Crystal, Space group, Case, Functional, Remark, Result, expt.
Sc₅NiAg₄, P4/mmm, -, PBEsol, without LO-TO splitting, maximum zone-center phonon frequency (no LO-TO splitting) 244 1/cm, -
C7H3IN4, P21, at 1.5 GPa, HSE06+D3(BJ), doubtful, effective mass of electrons 4.19 m_0, -
Lu2CN2O2, P63/mmc, -, PBEsol, doubtful: the cell is unstable against strain in DFT, elastic stiffness constant C44 11.24 GPa; ν (Hill average) 0.398, -
Ga₂SiO₅, Pnma, -, r²SCAN, -, volume per atom 11.3 A^3/atom, -
LiAgTlAlS4, I-4, -, HSE06, -, formation enthalpy -0.80 eV/atom, -
LaSi3, Pm-3m, -, GAM, -, electronic DOS in a window of about ±0.4 eV centered on the Fermi energy 0.476 states/eV per atom, -
Y₂Zr₂Rh₃, R3̄m, -, MACE-MPA-0 (machine-learned potential), -, volume per atom 21.5 A^3/atom, -
TiRhCoSn, R3m, -, r²SCAN, -, largest local spin magnetic moment μ_spin 1.607 μB, -
Ba₂Zn₇Al, P4̄m2, -, vdW-DF3-opt2, -, electronic DOS in a window of about ±0.2 eV centered on the Fermi energy 0.641 states/eV per atom, -
BaAu2, P6/mmm, -, PBEsol, -, volume per atom 27.2 A^3/atom, volume = 27.44 Å³/atom (diffraction)
Cr₃Mo₃Si₂, R3̄, +1% uniaxial strain along [1-100], PBEsol, -, electronic DOS in a window of about ±0.4 eV centered on the Fermi energy 0.623 states/eV per atom; energy difference ΔE with respect to the unstrained lattice 1.357 meV atom⁻¹; uniaxial stress σ (positive in tension) 3.390 GPa, -
CoNi₂Ge₄, R3̄m, -, r²SCAN, -, formation enthalpy -0.12 eV/atom, -
Fe₃CoPtNi₇, Pmmm, +1% biaxial strain in the (001) plane, r²SCAN, -, net magnetic moment μ 1.36 μ_B/atom, -
MgSnSe₂, P4/mmm, on the lattice of MgPbSe2, BEEF-vdW, -, electronic DOS in a window of about ±0.2 eV centered on the Fermi energy 0.071 states/eV per atom, -
Fe₂Ni, P3̄m1, -3% biaxial strain in the (11-20) plane, LDA, -, net magnetic moment μ 1.66 μ_B/atom, -
MnPd₁₁, Immm, +1.6% biaxial strain in the (001) plane, PET-OMat-S (machine-learned potential), not the ground state, energy difference ΔE with respect to the unstrained lattice 2.595 meV atom⁻¹; mean in-plane stress (negative in compression) 1.739 GPa, -
YCoIn, C2/m, -, LDA, doubtful: it includes the strain energy of another functional's geometry, formation enthalpy -0.39 eV/atom, -
LaTeSe₂O, P4/nmm, "+2.25% biaxial strain in the (001) plane, other dimensions held", r²SCAN, -, electronic DOS in a window of about ±0.2 eV centered on the Fermi energy 0.167 states/eV per atom; mean in-plane stress (negative in compression) 3.842 GPa, -
RbFeGaF6, P312, +3.6% shear strain between [0001] and [1-100], mTASK, -, largest local spin magnetic moment μ_spin 3.821 μB, -
Au2Al2SeS3, C2, -, PBEsol, -, compression modulus 51 GPa, -
V₂MoGe₆, C222, -, PET-OMAD-S (machine-learned potential), -, compression modulus 152 GPa, -
Hf3TiSe8, R-3m, at 1.5 GPa, rev-vdW-DF2, -, electronic DOS in a window of about ±0.4 eV centered on the Fermi energy 0.201 states/eV per atom, -
α-Ta2C, P-3m1, +3.38% shear strain between [1-100] and [0001], PBEsol, "doubtful: the k-mesh, or the interpolation on it, may be too coarse", electronic DOS in a window of about ±0.2 eV centered on the Fermi energy 0.259 states/eV per atom, -
3R-tungsten disulfide, -, +4.5% shear strain between [1-100] and [11-20], r2SCAN+D3(BJ), -, direction-averaged hole mass mh (harmonic mean) 0.638 m_0; energy difference ΔE with respect to the unstrained lattice 11.24 meV atom⁻¹; shearing stress 4.445 GPa, "WS2 (single layer, P63/mmc): hole mass = 0.39 m_e (monolayer, film, 300 K, parabolic fit of ARPES bands)"
ScTe₂, Immm, -, PBEsol, -, volume per atom 25.9 A^3/atom, -
LuZrN2, P4/mmm, -, HSE12, -, calculated band gap 0.00 eV, -
TiFe2Ga, Fm-3m, -, r²SCAN, doubtful: the cell is unstable against strain in DFT, elastic stiffness constant C11 28.66 GPa; elastic stiffness constant C12 171.6 GPa; elastic stiffness constant C44 28.69 GPa, -
Cu₂CdSnTe₄, I4̄, -, HSE06, doubtful: it includes the strain energy of another functional's geometry, energy relative to the ordered I4̄2m structure 6.594 meV atom⁻¹, -
Au₃Al, I4/mcm, -, HSE06, doubtful: it includes the strain energy of another functional's geometry, formation enthalpy -0.22 eV/atom, -
chromium(III) oxychloride, -, "two-dimensional (2D) nanosheet, +0.5% uniaxial strain in its plane, at right angles to a shortest lattice vector", r²SCAN, -, length of lattice vector a 3.188 Å; b lattice parameter 3.888 Å; mean nearest-neighbor separation 2.102 Å; thickness t measured between outermost atomic centres 5.069 Å; shortest Cl–X distance (X in the first shell) 2.325 Å; distance from Cl to its farthest first-shell neighbor 2.325 Å, -
Se3Te2, Cc, "+3.6% biaxial strain in the (001) plane, other dimensions held", DD-r2SCANH, -, calculated band gap 1.56 eV, "Te0.4Se0.6 (alloy, P3121): band gap = 1.25 eV (film, transmittance and reflectance)"
Ga₆As₃P₂Sb, Cm, "+3% uniaxial strain along [001], other dimensions held", HSE06, -, calculated minimum direct band gap 0.912 eV; median ħω of optical transitions 3.909 eV, -